[Boltzmann equation in r2SCAN] orthorhombic Sn7GeO16 [Immm, orthorhombic]: ratio of κL in the most conductive direction to that in the least conductive at 300 K (Boltzmann transport, r²SCAN) = 1.19, lowest directional κL at 300 K (r2SCAN, phonon BTE) = 24.39 W/mK, r2SCAN Boltzmann-equation mean phonon linewidth relative to frequency at 300 K = 0.86 %, lattice thermal conductivity (κxx + κyy + κzz)/3 at 300 K in r2SCAN = 26.2 W/mK
[Boltzmann equation in r2SCAN] hexagonal CrN2 [P6_3/mmc, hexagonal]: ratio of κL in the most conductive direction to that in the least conductive at 300 K (Boltzmann transport, r²SCAN) = 1.23, lowest directional κL at 300 K (r2SCAN, phonon BTE) = 165.84 W/mK, mean relative phonon linewidth at 300 K (r2SCAN) = 0.2 %, average κL at 300 K (BTE, r2SCAN) = 178.56 W/mK
[Boltzmann equation in r2SCAN] GdVO4 [I41/amd] (remark: without scattering by spins): ratio of κL in the most conductive direction to that in the least conductive at 300 K (Boltzmann transport, r²SCAN) = 1.24, lowest directional κL at 300 K (r2SCAN, phonon BTE) = 7.51 W/mK, lattice thermal conductivity (κxx + κyy + κzz)/3 at 300 K in r2SCAN = 8.1 W/mK [experimental value: thermal conductivity = 8.5 W/(m K) (in the basal plane, 295 K, quasi-one-dimensional flash method)]
[Boltzmann equation in r2SCAN] monoclinic GaAl7N8 [Cm, monoclinic]: ratio of κL in the most conductive direction to that in the least conductive at 300 K (Boltzmann transport, r²SCAN) = 1.18, lattice thermal conductivity along the least conductive direction at 300 K (r2SCAN) = 125 W/mK, r2SCAN Boltzmann-equation mean phonon linewidth relative to frequency at 300 K = 0.20 %, average κL at 300 K (BTE, r2SCAN) = 139.12 W/mK
[Boltzmann equation in r2SCAN] tetragonal MgCo2O4 [P4_122, tetragonal] (remark: without scattering by spins): ratio of κL in the most conductive direction to that in the least conductive at 300 K (Boltzmann transport, r²SCAN) = 1.05, lowest directional κL at 300 K (r2SCAN, phonon BTE) = 30.45 W/mK, average κL at 300 K (BTE, r2SCAN) = 31.00 W/mK
[Boltzmann equation in r2SCAN] cubic LiTiPtIn [F-43m, cubic] (remark: without scattering by electrons): ratio of κL in the most conductive direction to that in the least conductive at 300 K (Boltzmann transport, r²SCAN) = 1.00, lowest directional κL at 300 K (r2SCAN, phonon BTE) = 1.62 W/mK, average κL at 300 K (BTE, r2SCAN) = 1.62 W/mK
[Boltzmann equation in r2SCAN] HgCd5O6 [C2/m] (remark: without scattering by electrons): ratio of κL in the most conductive direction to that in the least conductive at 300 K (Boltzmann transport, r²SCAN) = 1.07, lowest directional κL at 300 K (r2SCAN, phonon BTE) = 3.92 W/mK, lattice thermal conductivity (κxx + κyy + κzz)/3 at 300 K in r2SCAN = 4.03 W/mK
[Boltzmann equation in r2SCAN] rhombohedral Ho6IrO12 [R-3, rhombohedral] (remark: without scattering by spins): ratio of κL in the most conductive direction to that in the least conductive at 300 K (Boltzmann transport, r²SCAN) = 1.33, lowest directional κL at 300 K (r2SCAN, phonon BTE) = 4.25 W/mK, lattice thermal conductivity (κxx + κyy + κzz)/3 at 300 K in r2SCAN = 4.72 W/mK